Simulation summary

[HSE06] ordered Cd0.6Zn0.4Se (I-4m2): calculated direct band gap = 1.799 eV [experiment: Cd0.6Zn0.4Se (alloy, hexagonal wurtzite, P63mc): band gap = 2.2 eV (film, 300 K, optical transmission)]
[SevenNet-l3i5 (machine-learned potential)] CaBi2NbO6 (R3) (remark: without LO-TO splitting): highest-frequency Γ mode without LO–TO splitting = 564 cm-1
[r2SCAN] V4Fe2NiPtSn4 (I-4), in the unit cell of Nb4Fe2NiPtSn4: G_VRH = 33.08 GPa, E_Hill = 90.01 GPa, elastic stiffness coefficient c11 = 185.1 GPa, elastic stiffness coefficient c12 = 69.77 GPa, elastic stiffness coefficient c13 = 67.33 GPa
[GAM] W3OsS4 (P-1) (remark: doubtful: it includes the strain energy of another functional's geometry): formation enthalpy = 0.26 eV/atom
[HSE06] Zr2AlO (P6_3/mmc): elastic stiffness coefficient c33 = 244.1 GPa, elastic stiffness coefficient c44 = 109.4 GPa, Poisson's ratio (Voigt–Reuss–Hill average) = 0.246, polycrystalline longitudinal sound velocity = 6.853 km/s, aggregate shear-wave velocity V_S = 3.975 km/s, Debye temperature from elastic wave velocities = 523.0 K
[r2SCAN] Ru2B3 (P63/mmc), +1% biaxial strain in the (11-20) plane: a = 2.927 angstrom, cell length c = 12.90 angstrom, crystallographic density D_x = 8.209 g/cm3, nearest-neighbor distance averaged over all atoms = 2.059 angstrom, shortest Ru–neighbor distance in the first coordination shell = 2.193 angstrom, distance from Ru to its farthest first-shell neighbor = 2.209 angstrom [experiment: unstrained Ru2B3 (hexagonal, P63/mmc): a = 2.905, c = 12.81 Å, density = 8.32 g/cm³ (theoretical density)]
[r2SCAN] PdSn (Pnma): cell volume per atom = 19.5 Å³ per atom [experiment: volume = 18.74 Å³/atom (diffraction)]
[PBEsol] Sr2CuFeO3S (P4/nmm): DOS within ~0.4 eV of E_F = 0.363 states/eV per atom, spin polarisation near the Fermi level = -69.00 %, largest local magnetic moment (spin contribution) = 3.394 μ_B [experiment: ordered moment = 3.42 μB (for Fe, 1.5 K, neutron powder diffraction)]
[r2SCAN] HgZn6S7 (R3m): electron effective mass m* = 0.21 m₀
[PET-OMAD-S (machine-learned potential)] Ti5ZnSi2 (I4/mmm): elastic stiffness coefficient c44 = 76.12 GPa, Poisson's ratio (Voigt–Reuss–Hill average) = 0.304, polycrystalline longitudinal sound velocity = 6.077 km/s, aggregate shear-wave velocity V_S = 3.225 km/s, Debye temperature from elastic wave velocities = 436.9 K
[rev-vdW-DF2] SiSe2 (I4/mcm): hole effective mass (harmonic mean over directions) = 1.470 m₀
[MACE-MPA-0 (machine-learned potential)] Ca2AlGaSn2H2 (P3m1): G_VRH = 25.25 GPa, E_Hill = 63.30 GPa, elastic stiffness coefficient c11 = 95.72 GPa, elastic stiffness coefficient c12 = 41.50 GPa, elastic stiffness coefficient c13 = 24.40 GPa, elastic stiffness coefficient c33 = 46.41 GPa